DFT results

Compound	Space group	Case	Method	Result	experiment
Ge3N8SiSn2	R3m, No. 160	+1.5% uniaxial strain along [0001]	DFT (PBEsol)	lowest ω_opt(Γ) (< 0 if imaginary) 117.2 1/cm; orientation-averaged phonon thermal conductivity at 300 K 11.60 W/m-K; lattice contribution to the thermal conductivity normal to the c axis at 300 K 12.16 W/m-K; orientation-averaged phonon thermal conductivity at 300 K for isotopically pure material 11.84 W/m-K	-
BaLaPd2P2	P-3m1	at 3 GPa	DFT (PBEsol)	lowest ω_opt(Γ) (< 0 if imaginary) 74.33 1/cm	-
GaLi2Te4Y	I-4, No. 82	-	DFT (PBEsol)	lowest ω_opt(Γ) (< 0 if imaginary) 34.63 1/cm; orientationally averaged electronic relative permittivity ε_r,∞ 6.484; mean long-wavelength refractive index 2.546; n_e − n_o 0.079	-
zinc blende AlAs	F-43m, No. 216	+1.5% biaxial strain in the (001) plane	DFT (r2SCAN)	lowest ω_opt(Γ) (< 0 if imaginary) 350.6 1/cm; orientation-averaged phonon thermal conductivity at 300 K 98.86 W/m-K; lattice contribution to the thermal conductivity normal to the c axis at 300 K 100.6 W/m-K; κ_ph ∥ c at 300 K 95.45 W/m-K; orientation-averaged phonon thermal conductivity at 300 K for isotopically pure material 98.86 W/m-K	unstrained AlAs (F-43m): thermal conductivity 84 W/(m K) (bulk, approximate value), thermal conductivity 91 W/(m K) (300 K, handbook value); unstrained AlAs (zincblende, F-43m): thermal conductivity 0.91 W/(cm K) (300 K)
HfSnS4	P3m1	-	rVV10	lowest ω_opt(Γ) (< 0 if imaginary) 21.94 1/cm	-
FSeZn	C2, No. 5	-	hybrid DFT (HSE06)	lowest ω_opt(Γ) (< 0 if imaginary) 63.25 1/cm	-
B2Ta	P6_3/mmc, No. 194	-	HISS	lowest ω_opt(Γ) (< 0 if imaginary) 97.71 1/cm	-
Y2Fe2CSi2	C2/m	at 6 GPa	PET-OMat-S (machine-learned potential)	lowest ω_opt(Γ) (< 0 if imaginary) 160.1 1/cm	-
D022 Ni3V	-	+3.38% shear strain between [100] and [001]	SG4	lowest ω_opt(Γ) (< 0 if imaginary) 207.8 1/cm	-
cubic CaF2	-	+2% uniaxial strain along [110]	DFT (r2SCAN)	lowest ω_opt(Γ) (< 0 if imaginary) 242.0 1/cm; orientationally averaged electronic relative permittivity ε_r,∞ 2.187; mean long-wavelength refractive index 1.479	unstrained CaF2 (Fm-3m): electronic permittivity 2.036 (extrapolated from visible refractive index, refractive index dispersion), refractive index 1.43 (mean index)
MgSe2Te2Zn3	P3m1, No. 156	-1.2% biaxial strain in the (0001) plane	hybrid DFT (HSE06)	lowest ω_opt(Γ) (< 0 if imaginary) 31.31 1/cm	-
Ba2CdIn	Fm-3m	-	DFT (PBEsol)	lowest ω_opt(Γ) (< 0 if imaginary) 54.69 1/cm	-